Simulation summary

trigonal LaInCN2O2 (P3m1, No. 156) / DFT-HSE06 / calculated band gap: 3.61 eV
Sn3GeS4 (Pm) / DFT (LDA) / hole mass (harmonic mean over directions): 0.239 m_e / shear modulus (Hill average): 27.40 GPa / Young's modulus (Hill average): 67.96 GPa / Poisson's ratio (Hill average): 0.240
Sr2Cd3O5 (Immm), on the lattice of Sr2Zn3O5 / PET-OMat-S (machine-learned potential) / lowest optical phonon at the zone centre (negative if imaginary): -208.4 cm⁻¹
tetragonal ordered Sc0.75Al0.25N (I4/mmm, No. 139), -1% biaxial strain in the (001) plane / DFT-HSE06 / lattice constant a: 4.384 Å / lattice constant c: 8.780 Å / density: 4.288 g/cm³ / mean distance to the nearest neighbour: 2.159 Å / shortest distance from Sc to its first shell of neighbours: 2.192 Å / longest distance from Sc to its first shell of neighbours: 2.288 Å
tetragonal NbMoSi4 (P4/mmm, No. 123) / SCAN+rVV10 / volume: 13.9 Å³/atom
β-lead(IV) oxide, +0.75% uniaxial strain along [100] / MACE-MPA-0 (machine-learned potential) / lowest optical phonon at the zone centre (negative if imaginary): 69.41 cm⁻¹
tetragonal Pd2Ni (I4/mmm, No. 139), +2% uniaxial strain along [001] / SevenNet-l3i5 (machine-learned potential) (remark: doubtful: it relaxed to a cell whose proportions differ from the given one's by over 8%; without LO-TO splitting) / highest zone-center phonon: 247 cm-1
tetragonal TiCu2Al (P4/mmm, No. 123) / vdW-DF3-opt1 / volume: 13.5 Å³/atom [lab value: TiCu2Al (Fm-3m): volume 13.66 Å³/atom (diffraction)]
rhombohedral Ga2LuAlS6 (R3, No. 146) / DFT-PBEsol / formation energy: -1.04 eV/atom
rhombohedral BaLa2SnO6 (R3, No. 146), +3% uniaxial strain along [0001], other dimensions held / DFT-HSE06 / calculated smallest direct gap: 4.861 eV
tetragonal Pd2PtSn (P4/mmm, No. 123), -3% biaxial strain in the (001) plane / vdW-DF2 (remark: without LO-TO splitting) / highest zone-center phonon: 174 cm-1
CaFe2O4-type strontium scandate / HSE12s / calculated band gap: 5.52 eV
HfSnO4 (C2/c), +1.5% biaxial strain in the (100) plane / DFT-r2SCAN / static dielectric constant: 21.6
tetragonal niobium oxide arsenate (P4/n, No. 85) / DFT-PBEsol / volume: 12.6 Å³/atom
rhombohedral RbLaIn2Cl6 (R3, No. 146), +1.6% biaxial strain in the (10-10) plane, other dimensions held / DFT-r2SCAN / mean distance to the nearest neighbour: 2.899 Å / shortest distance from La to its first shell of neighbours: 2.784 Å / longest distance from La to its first shell of neighbours: 2.837 Å
orthorhombic HfCo2In (Immm, No. 71) / DFT-PBEsol / volume: 14.6 Å³/atom